DFT results

With r2SCAN, we obtain for W2MoGeC4 (space group P3m1) (remark: without LO-TO splitting) a top optical phonon of 723 cm-1.
With r2SCAN, we obtain for Sr4ZrPb3O12 (space group P-1) (remark: without LO-TO splitting) a top optical phonon of 691 cm-1.
With r2SCAN, we obtain for Mg2AlNbO6 (space group R3) a static permittivity of 18.0.
Calculations on KGaO2 (potassium metagallate) (space group Pna21) with PBEsol yield an elastic Debye temperature of 367.6 K.
Calculations on Ca6SnO8 (space group Fm-3m) (at 4.5 GPa) with HSE06 yield a calculated smallest direct gap of 5.081 eV.
With PBEsol, we obtain for NaCl-type cadmium(II) selenide (-2% biaxial strain in the (001) plane) a volume of 21.7 Å³/atom. In experiments on unstrained CdSe (P63mc), the volume is 28.05 Å³/atom (diffraction).
Calculations on TiMn3Au8 (space group Immm) with r2SCAN yield a density of 14.71 g/cm³, a mean distance to the nearest neighbour of 2.775 Å, a lattice constant a of 4.815 Å, a lattice constant b of 8.695 Å, a lattice constant c of 9.644 Å and a mean distance from Mn to its 10 nearest neighbours of 2.822 Å.
With HSEsol, we obtain for YScCu2Ga2 (space group P-3m1) (at 6 GPa) a density of states within about 0.2 eV of the Fermi level of 0.308 states/eV per atom.
With PBEsol, we obtain for LiNbO2 (lithium niobite) (space group R3m) a static permittivity of 14.9.
With SevenNet-0 (machine-learned potential), we obtain for HfCu2 (space group I4/mmm) an energy of formation of -0.14 eV/atom.
With TASK, we obtain for Zn2ScGa3O8 (space group R-3m) (on the lattice of Zn2AlGa3O8) a calculated band gap of 4.78 eV.
With r2SCAN, we obtain for Sr4SnS5 (space group I4/mmm) a lowest optical phonon at the zone centre (negative if imaginary) of -126.9 cm⁻¹.
Calculations on Mg2ZnO3 (space group P-6m2) (+2% biaxial strain in the (0001) plane) with PET-OMAD-S (machine-learned potential) yield a mean lattice thermal conductivity at 300 K of 20.72 W/(m K), a lattice thermal conductivity across the c axis at 300 K of 17.60 W/(m K), a lattice thermal conductivity along the c axis at 300 K of 26.96 W/(m K) and a mean lattice thermal conductivity at 300 K with a single isotope of each element of 21.24 W/(m K).
With r²SCANh, we obtain for zinc-blende boron monophosphide (space group F-43m) a volume of 11.6 Å³/atom. In the lab, it shows a volume of 11.68 Å³/atom (diffraction).
With MEAM (force field), we obtain for CoPt8 (space group I4/mmm) (at 15 GPa) (remark: without LO-TO splitting) a top optical phonon of 209 cm-1.
With optB88-vdW, we obtain for Zr2Sn3S10 (space group P-3m1) a mean electron mass of 0.65 m_e.
With PBEsol, we obtain for TiMnIrNi (space group Pmmm) (remark: not the ground state; doubtful: it relaxed to a cell whose proportions differ from the given one's by over 8%; without LO-TO splitting) a top optical phonon of 288 cm-1.
Calculations on BaSrCuZn (space group R3m) with LDA yield an energy of formation of -0.04 eV/atom.
With PET-OMAD-S (machine-learned potential), we obtain for YSc2InN (space group P4/mmm) (+0.75% uniaxial strain along [110]) (remark: without LO-TO splitting) a top optical phonon of 479 cm-1.
Calculations on HfCu5Al4 (space group P4/mmm) with r2SCAN yield a density of 7.367 g/cm³, a mean distance to the nearest neighbour of 2.560 Å, a lattice constant a of 2.996 Å, a lattice constant c of 15.17 Å and a mean distance from the Cu site to its first shell of neighbours of 2.733 Å.
Calculations on Sr2Sb2O2S3 (space group C2/m) (+2.4% biaxial strain in the (001) plane) with r²SCAN+rVV10 yield a volume of 22.3 Å³/atom.
With rVV10, we obtain for ordered SnSi0.25Ge0.75Se3 (space group P1) a mean electron mass of 0.65 m_e.
With vdW-DF2, we obtain for Sn2TiS6 (space group C2/m) a volume of 24.4 Å³/atom.
Calculations on VIr2Zn (space group P4/mmm) (+2% biaxial strain in the (001) plane) with HSE06 (remark: without LO-TO splitting) yield a top optical phonon of 294 cm-1.
Calculations on KPt2Se3 (space group R-3m) with PBEsol yield a volume of 25.3 Å³/atom.
With r2SCAN, we obtain for BaBO3 (space group P1) an elastic Debye temperature of 282.4 K.
Calculations on K4InI3Br2 (space group C2/m) with PBEsol yield an energy of formation of -1.49 eV/atom.
With PBEsol, we obtain for Hf3CN2 (space group Immm) a density of states within about 0.2 eV of the Fermi level of 0.257 states/eV per atom, a shear modulus (Hill average) of 187.3 GPa, a Young's modulus (Hill average) of 456.9 GPa, a Drude plasma energy (mean over directions) of 7.225 eV, a resistivity times mean free path, ρλ (mean over directions) of 9.255 10⁻¹⁶ Ω m² and a Poisson's ratio (Hill average) of 0.220.
With PET-MAD-S 1.6+D3(BJ) (machine-learned potential), we obtain for BiSe2S3F (space group P1) a lowest optical phonon at the zone centre (negative if imaginary) of 34.93 cm⁻¹.
With r2SCAN, we obtain for ordered In0.8Ga0.2P0.6As0.4 (space group R3m) (+1.5% uniaxial strain along [11-20]) an energy relative to the unstrained cell of 1.578 meV/atom and a uniaxial stress, positive in tension of 1.301 GPa.
Calculations on CsLiTeBrCl5 (space group P1) with HSE06 (remark: doubtful: it includes the strain energy of another functional's geometry) yield an energy of mixing from CsLiTeCl6 and CsLiTeBr6 in the P312 structure of -0.569 meV/atom.
Calculations on CdPb2Se3 (space group P-3m1) (on the lattice of MgPb2Se3) with vdW-DF-C09 yield a calculated smallest direct gap of 0.642 eV.